Computed values

At the rVV10 level, LaH2I (R-3m) shows an average volume per atom of 21.0 A^3/atom.
According to r2SCAN+D3(BJ), rhombohedral USOCl₂ (R3m) has an average volume per atom of 24.2 A^3/atom.
At the DFT (r2SCAN) level, La4CoNi3O10 (P-1) shows an average volume per atom of 12.7 A^3/atom.
According to rVV10, CaPb2Br6 (C2/m) has an average volume per atom of 33.9 A^3/atom.
According to DFT (PBEsol), triclinic La₄Y₃ScO₁₂ (P-1) has an average volume per atom of 14.5 A^3/atom.
At the r2SCAN+rVV10 level, tetragonal YNi₄Sb₂ (P4₂/mnm) shows an average volume per atom of 15.9 A^3/atom.
According to DFT (PBEsol), L12 Ni₃In has an average volume per atom of 12.5 A^3/atom.
At the PET-MAD-S 1.6 (machine-learned potential) level, orthorhombic Ti₃B₃N (Cmcm) shows an average volume per atom of 9.4 A^3/atom.
At the r2SCAN+SOC level, monoclinic Ca₂Pd₂Au₃ (C2/m) shows an average volume per atom of 20.1 A^3/atom.
At the PET-OMat-S (machine-learned potential) level, In2Ga2P3Sb (Cm) shows an average volume per atom of 25.9 A^3/atom.
According to MEAM (force field), orthorhombic Co₄Ni₃ (Immm) has an average volume per atom of 11.0 A^3/atom.
According to DFT (PBEsol), rhombohedral TiV₂C₂ (R-3m) has an average volume per atom of 10.4 A^3/atom.
At the DFT (PBEsol) level, Pb2HgF6 (Immm) shows an average volume per atom of 16.0 A^3/atom.
According to DFT (PBEsol), monoclinic MgHg₂SeTe₂ (Cm) has an average volume per atom of 32.0 A^3/atom.
According to SevenNet-l3i5 (machine-learned potential), orthorhombic Nb₆Mo₂CoNi₃Cu₄ (Fmm2) (remark: doubtful: it relaxed to a cell whose proportions differ from the given one's by over 8%) has an average volume per atom of 14.5 A^3/atom.
At the hybrid DFT (HSE06) level, orthorhombic BeZn₃Te₂S₂ (Cmm2) shows an average volume per atom of 22.6 A^3/atom.
According to DFT (PBEsol), GaAlS2Se (Cm) has an average volume per atom of 22.5 A^3/atom.
According to SevenNet-0 (machine-learned potential), Fe4Pd3Ni (I4/mmm) has an average volume per atom of 13.3 A^3/atom.
At the DFT (PBEsol) level, tetragonal ZrCo₄Ge₆ (I-42m) shows an average volume per atom of 14.5 A^3/atom.
At the PET-MAD-S 1.6 (machine-learned potential) level, tetragonal Sc₄AsTe₃ (I4/mmm) shows an average volume per atom of 24.4 A^3/atom.
At the DFT (PBEsol) level, ZrTi5N (Cm) shows an average volume per atom of 15.8 A^3/atom.
At the DFT (r2SCAN) level, monoclinic Hf₂Zr₂CoRuSi₄ (Cm) shows an average volume per atom of 16.2 A^3/atom.
At the DFT (PBEsol) level, RuIrCu (P4/nmm) shows an average volume per atom of 13.0 A^3/atom.
According to optPBE-vdW, orthorhombic Mg₂Ir₂Al (Immm) has an average volume per atom of 17.2 A^3/atom.
According to PET-MAD-S 1.6 (machine-learned potential), Hf2Ta4Si3Ge (Amm2) has an average volume per atom of 16.5 A^3/atom.
According to DFT (r2SCAN), orthorhombic Cs₄CdHgTe₄ (I222) has an average volume per atom of 46.7 A^3/atom.
According to DFT (r2SCAN), monoclinic SrPdSi₂Ge (C2) has an average volume per atom of 19.2 A^3/atom.
At the hybrid DFT (HSE06) level, orthorhombic La₄AsPTe₂ (Pmm2) shows an average volume per atom of 31.1 A^3/atom.
According to DFT (PBEsol), In4TeS (C2/m) has an average volume per atom of 26.5 A^3/atom.
According to DFT (PBEsol), PaCl4 (I41/amd) has an average volume per atom of 25.7 A^3/atom. In the lab, it shows a volume of 26.25 Å³/atom (diffraction).
At the hybrid DFT (HSE06) level, RbLi2Br2Cl (Imm2) shows an average volume per atom of 26.4 A^3/atom.
At the PET-OMat-S (machine-learned potential) level, tetragonal ordered Cd₀.₇₅Zn₀.₂₅Se (I-42m) shows an average volume per atom of 28.2 A^3/atom.